First-principles data

## ordered Ba₀.₂₅Sr₀.₇₅O₂ [Imm2]
DFT (r2SCAN) results
direction-averaged optical dielectric constant: 2.717
polarization-averaged long-wavelength refractive index: 1.648

## Sn₃Ge₃S₂Se₂Te₂ [Cm]
rev-vdW-DF2 results
average volume per atom: 26.1 A^3/atom

## Co4Ga3Ge [P4/mmm], -0.5% uniaxial strain along [110]
DFT (r2SCAN) results
mean lateral strain ε_lat: 0.163 %

## PbZn₃TeSe₃ [Pm]
hybrid DFT (HSE06) results
calculated VBM–CBM gap: 1.68 eV

## CaLaAlGaSi2 [C2/m]
PET-OMAD-S (machine-learned potential) results
formation energy: -0.54 eV per atom

## Sr₄Pd₃PtAs₄ [C2]
MACE-MPA-0 (machine-learned potential) results
bulk modulus K: 62 GPa

## Sr₃CuAg₂As₃ [R32], at 6 gigapascals
DFT (PBEsol) results
remark: without LO-TO splitting
highest optical phonon frequency at Γ: 258 1/cm

## Ge4Si3C [Pm], -1.2% biaxial strain in the (100) plane
DFT (r2SCAN) results
density of states within about 0.2 eV of the Fermi energy: 0.102 states/eV per atom
strain energy per atom: 3.666 meV atom⁻¹
⟨σ∥⟩ (tension positive): -2.643 GPa

## ordered ZnSe₀.₅Te₀.₅ [R-3m]
DFT (PBEsol) results
remark: without LO-TO splitting
highest optical phonon frequency at Γ: 168 1/cm

## AsSeCl [C2/m]
AFQMC results
energy of cohesion: 2.679 eV per atom

## Sr₂AgCuAs₂ [P-6m2]
DFT (PBEsol) results
arithmetic mean of the Voigt and Reuss shear moduli: 38.00 GPa
Young's modulus (Voigt–Reuss–Hill average): 93.97 GPa
second-order elastic constant C11: 138.1 GPa
second-order elastic constant C12: 47.06 GPa
second-order elastic constant C13: 30.39 GPa
second-order elastic constant C33: 74.03 GPa

## Mg2PbGeAs4 [I-4]
mTASK results
calculated VBM–CBM gap: 1.30 eV

## Cs2CdZnF6 [Fm-3m]
AM05 results
maximum zone-centre vibrational frequency of the computational cell: 416.9 1/cm

## CsCl-type VRu, under uniaxial strain of +1.5% in the [111] direction
DFT (r2SCAN) results
average volume per atom: 13.4 A^3/atom
measured: unstrained VRu (Pm-3m): volume = 13.37 Å³/atom (diffraction)

## boron nitride [F-43m], under uniaxial strain of +2% in the [001] direction
DFT (r2SCAN) results
remark: without LO-TO splitting
highest optical phonon frequency at Γ: 1031 1/cm
measured: unstrained BN (zinc blende, F-43m): highest zone-centre phonon = 1055 cm⁻¹ (UV Raman)

## Nb2RuNiSn2 [I-42d]
MACE-MPA-0 (machine-learned potential) results
lowest zone-center optical phonon frequency (negative if imaginary): 100.2 1/cm

## Ag2CdSiSeTe3 [Cm], -3.6% biaxial strain in the (100) plane
HISS results
calculated VBM–CBM gap: 1.56 eV

## Mg₂Al₂Se₃Te₂ [P-3m1]
HSE06+D3 results
remark: without LO-TO splitting
highest optical phonon frequency at Γ: 475 1/cm

## Fr₂NaGaCl₅F [I4mm]
DFT (PBEsol) results
calculated VBM–CBM gap: 2.99 eV

## RbScGeCl₆ [P312], (10-10) in-plane biaxial strain of -2.25%
MACE-MPA-0 (machine-learned potential) results
strain energy per atom: 1.808 meV atom⁻¹
⟨σ∥⟩ (tension positive): -0.398 GPa

## PtMgIn [F-43m]
WC results
remark: doubtful: it includes the strain energy of another functional's geometry
energy of mixing ΔE_mix (reference states: PtIn₂ and PtMg₂, both in space group Fm-3m): -50.09 meV atom⁻¹

## Cd3Hg2S5 [I-4m2]
Stillinger-Weber (force field) results
lowest zone-center optical phonon frequency (negative if imaginary): 54.09 1/cm

## silver aluminium sulfide [R-3m]
AFQMC results
energy of cohesion: 4.012 eV per atom

## ordered In₀.₅Ga₁.₅Se₂Te [Cm]
PET-MAD-S 1.6+D3(BJ) (machine-learned potential) results
bulk modulus K: 30 GPa